formula  space group  system  functional  remark  result  experiment
InBi4Se7  P-3m1  neutral bismuth-site vacancy (V_Bi) (site 2 of 2), pure-element reservoirs, 36-atom supercell  optPBE-vdW  doubtful: it includes the strain energy of another functional's geometry  formation energy 2.2 eV  -
NbPtGe  Pnma  -  HSE06 hybrid DFT  -  formation energy -0.7 eV/atom  -
(010) Ge3SiC4 surface  Cm  d_slab = 9.8 Å  DFT-LDA  -  work function 4.9 eV  -
TiSn3S7Se  Pm  nanosheet, 2-layer stack  r2SCAN+D3(BJ)  doubtful  electron affinity 5.9 eV  -
C15 TaV2  Fd-3m  lead substituting for tantalum (Pb_Ta), 1 out of 8  GGA-PBEsol  -  substitution energy 1.4 eV  -
K2BaMo2O8  R-3m  -  r2SCAN meta-GGA  -  theoretical widest gap near the Fermi level 4.847 eV; theoretical gap between filled and empty levels 4.847 eV  -
Y2IrNi  P4/mmm  -  GGA-PBEsol  -  lattice constant a 4.770 Å; lattice constant c 3.349 Å  -
SrRh2B2  Fddd  C substituting for B, 1 in 12  r2SCAN meta-GGA  -  density of states within about 0.4 eV of the Fermi level 0.244 states/eV per atom  -
ScPtGa  Pnma  tantalum substituting for scandium (Ta_Sc), 1 out of 8  OFR2  -  density of states within about 0.4 eV of the Fermi level 0.497 states/eV per atom  -
SnSe  P21/m  sheet, 4 layers  r2SCAN meta-GGA  doubtful: the cells may differ in a second way, such as a distortion that only some of them made, so their differences needn't come from the stated change  ionization energy 4.4 eV  SnSe (orthorhombic (GeS-type, Pnma)): ionisation energy = 4.92 eV ((100) face, XPS secondary cut-off)
CaLaPTe  R3m  neutral La vacancy, 28-atom cell  DFT-LDA  doubtful: differences from other cells or methods may come from unequal k-meshes, smearings or other settings  largest spin moment on one atom 0.000 μB  -
(10-10) Au5Ag surface  P-62m  d_slab = 17.2 Å  TM  -  work function 4.9 eV  -
(100) Fr2AsOF5 surface  I4mm  d_slab = 9.5 Å  HSE06 hybrid DFT  -  electron affinity 1.9 eV  -
SiO2  Ibam  beryllium substituting for silicon (Be_Si) (site 2 of 2), 1 out of 12  HSE06 hybrid DFT  -  theoretical widest gap near the Fermi level 5.207 eV; theoretical gap between filled and empty levels 1.573 eV; net spin moment of the cell 2 μB; largest spin moment on one atom 0.724 μB  undoped SiO2 (amorphous): band gap = 8.9 eV (approximate)
La8Ge5Bi  I-4  Sn substituting for Ge (site 1 of 2), 1 in 10  DFT-LDA  -  density of states within about 0.4 eV of the Fermi level 0.637 states/eV per atom  -
(11-20) Rb2LiRhBr6 surface  P-3m1  d_slab = 14.5 Å  r2SCAN meta-GGA  -  surface energy 0.2 J/m2  -